First-principles data

Formula & Space group & System & Theory & Remark & Highest Γ-point phonon frequency [1/cm] & expt. \\
\hline
CuZnO$_2$ & R3m, #160 & - & MACE-MPA-0 (machine-learned potential) & without LO-TO splitting & 484 & - \\
hexagonal MoP & - & uniaxially strained by -3% along [11$\bar{2}$0], zero transverse strain & GGA-PBE & without LO-TO splitting & 414 & unstrained MoP (P-6m2): highest zone-centre phonon = 409 cm⁻¹ (single crystal, Raman at room temperature) \\
NiZnGa2 & P-3m1 & - & PET-OMat-S (machine-learned potential) & without LO-TO splitting & 274 & - \\
LiBe$_2$SnGe & P4/nmm, #129 & - & PET-OMAD-S (machine-learned potential) & without LO-TO splitting & 584 & - \\
CuCoPtNi & Pmmm, #47 & - & PET-OMat-S (machine-learned potential) & without LO-TO splitting & 235 & - \\
TiSi & Fm$\bar{3}$m, #225 & - & r²SCAN & without LO-TO splitting & 401 & - \\
AgPO$_3$ & Fd$\bar{3}$m, #227 & - & GGA-PBE & without LO-TO splitting & 775 & - \\
GeSi$_5$ & P$\bar{3}$m1, #164 & - & PET-OMAD-S (machine-learned potential) & without LO-TO splitting & 490 & - \\
PtPdSi & F$\bar{4}$3m, #216 & - & PET-OMat-S (machine-learned potential) & without LO-TO splitting & 309 & - \\
ordered Sn$_{0.25}$Ge$_{0.75}$Se & Cm, #8 & - & PET-OMAD-S (machine-learned potential) & without LO-TO splitting & 182 & - \\
hcp Co & P63/mmc & - & GGA-PBE & without LO-TO splitting & 233 & - \\
K2AuCuO4 & Amm2 & - & LDA+U & doubtful: it relaxed to a cell whose proportions differ from the given one's by over 8%; without LO-TO splitting & 648 & - \\
rock-salt ScN & Fm-3m & +1.5% biaxial strain in the (001) plane & GGA-PBEsol & without LO-TO splitting & 334 & ScN (Fm-3m): highest zone-centre phonon = 340.7 cm⁻¹ (film, spectroscopic ellipsometry) \\
AlBNP & P3m1, #156 & biaxial ε$_∥$ = -1%, (0001) plane & GGA-PBEsol & without LO-TO splitting & 862 & - \\
CsRbSnI$_6$ & F$\bar{4}$3m, #216 & - & PET-OMAD-S+D3(BJ) (machine-learned potential) & without LO-TO splitting & 168 & - \\
tetragonal ZrO$_2$ & - & biaxial ε$_∥$ = +1%, (110) plane & GGA-PBEsol & without LO-TO splitting & 631 & unstrained ZrO2 (tetragonal, P42/nmc): highest zone-centre phonon = 648 cm⁻¹ (powder, Raman spectroscopy) \\
TiSiO$_4$ & Cmmm, #65 & biaxial ε$_∥$ = +0.8%, (010) plane & PET-OMat-S (machine-learned potential) & without LO-TO splitting & 817 & - \\
cubic Na$_3$PSe$_4$ & - & - & GGA-PBEsol & without LO-TO splitting & 402 & - \\
AlW & Cmmm, #65 & in the unit cell of TiW & LDA & without LO-TO splitting & 352 & - \\
Mg$_3$BiPAs$_2$ & P$\bar{6}$m2, #187 & - & GGA-PBEsol & without LO-TO splitting & 408 & - \\
LiBiI4 & C2/m & - & MACE-MPA-0+D3(BJ) (machine-learned potential) & without LO-TO splitting & 221 & - \\
WZrSSe$_3$ & P3m1, #156 & - & GFN1-xTB (tight binding) & doubtful: it relaxed to a cell whose proportions differ from the given one's by over 8%; without LO-TO splitting & 370 & - \\
BaFBr & P4/nmm, #129 & in the unit cell of SrFBr & GGA-PBEsol & without LO-TO splitting & 321 & - \\
CsRbHfI$_6$ & F$\bar{4}$3m, #216 & - & PET-OMat-S (machine-learned potential) & without LO-TO splitting & 144 & - \\